| Compound | System | measured | Theory | Volume [Å³/atom] |
|---|---|---|---|---|
| α-NbPt3 | +1% equibiaxial strain in (100) | unstrained NbPt3 (P21/m): volume = 15.35 Å³/atom (diffraction) | DFT (r2SCAN) | 15.8 |